Simulation summary

compound; space group; case; theory; remark; result; measured
Na2O; Fd-3m; -1% biaxial strain in the (111) plane; PBEsol; -; average volume per atom 41 Å^3/atom; unstrained Na2O (Fm-3m): volume 14.25 Å³/atom (diffraction)
orthorhombic CSe₂; Cmce; at 2 GPa; HSE06+D3; -; enthalpy with the P42/mnm phase taken as zero -29.40 meV/atom; -
monoclinic Hf₃S₅Se; Cm; sheared by +2.25% between the [010] and [100] axes; rev-vdW-DF2; -; "reciprocal of the direction-averaged inverse hole effective mass 0.347 m_e; ΔE vs. the undeformed cell 0.851 meV/atom; shearing stress (τ) 0.540 GPa"; -
YSc4Mn5; P4/mmm; -; r2SCAN; doubtful: it includes the strain energy of another functional's geometry; enthalpy of formation 0.1 eV/atom; -